With HSE, we obtain for BaPO3 [C2/m, monoclinic] an average volume per atom of 13.6 A^3/atom.

With AM05, we obtain for Ba2SrCaC4O12 [Pm, monoclinic] (remark: doubtful: it includes the strain energy of another functional's geometry) an enthalpy of formation of -2.30 eV per atom.

With r2SCAN+D3(BJ), we obtain for HfS3 [P21/m] (-4.5% uniaxial strain along [010]) an energy relative to the unstrained structure of 23.19 meV per atom and a uniaxial normal stress (compression negative) of -8.303 GPa.

Calculations on Al4N2PSb [Cm, monoclinic] with r2SCAN+SOC yield a DOS near EF (about ±0.2 eV) of 0.252 states/eV per atom.

Calculations on PtAgCu2 [Cmmm, orthorhombic] with HSE (remark: without LO-TO splitting) yield a top zone-centre optical mode of 224 cm^-1.

Calculations on Ga4PAs2Sb [I-4, tetragonal] (-1% [110] uniaxial strain) with SevenNet-0 (machine-learned potential) yield an energy relative to the unstrained structure of 0.469 meV per atom and a uniaxial normal stress (compression negative) of -0.629 GPa.

Calculations on Cs2SrCaBr6 [Fm-3m, cubic] with GGA-PBEsol yield a lowest Γ-point phonon frequency excluding acoustic modes (imaginary reported as negative) of -29.73 cm^-1.

With r²SCAN, we obtain for Fe6TlGe [P4/mmm, tetragonal] a total magnetic moment per atom of 1.94 μB/atom.

Calculations on In3GaP3As [Pmm2, orthorhombic] with vdW-DF-C09 (remark: doubtful: it includes the strain energy of another functional's geometry) yield an enthalpy of formation of -0.21 eV per atom.

Calculations on TiCuAl [Imma, orthorhombic] with BEEF-vdW yield an average volume per atom of 14.9 A^3/atom.

Calculations on ordered Si0.5Sn0.5 [P6_3mc, hexagonal] with HSE yield a theoretical direct band gap of 0.935 eV.

Calculations on AgCuHgSnS4 [I-4, tetragonal] with r2SCAN+D3(BJ) yield an average volume per atom of 22.5 A^3/atom.

With r2SCAN+rVV10, we obtain for MgNb2Ni3 [P4/mmm, tetragonal] an enthalpy of formation of -0.11 eV per atom.

Calculations on BN (boron nitride) [F-43m, cubic] (ε_biax = -0.5% in the (111) plane) with r²SCAN yield an average volume per atom of 5.8 A^3/atom. As measured, unstrained BN (F-43m) has a volume of 5.91 Å³/atom (diffraction).

With GLLB-SC, we obtain for anatase hafnium oxide [I4_1/amd, tetragonal] (pressurized to 6 GPa) a theoretical direct band gap of 7.848 eV. When HfO2 (phase not stated) at ambient pressure is measured, the smallest direct gap is 5.9 eV.

With SevenNet-0 (machine-learned potential), we obtain for Sr5Sb2OTe [P4/mmm, tetragonal] an elastic constant C44 of 6.15 GPa, a Voigt-Reuss-Hill Poisson ratio ν_VRH of 0.342, a longitudinal acoustic velocity (polycrystalline average) of 3.413 km s⁻¹, a transverse sound velocity vt of the polycrystalline aggregate of 1.674 km s⁻¹ and a Debye temperature from elastic constants of 174.7 K.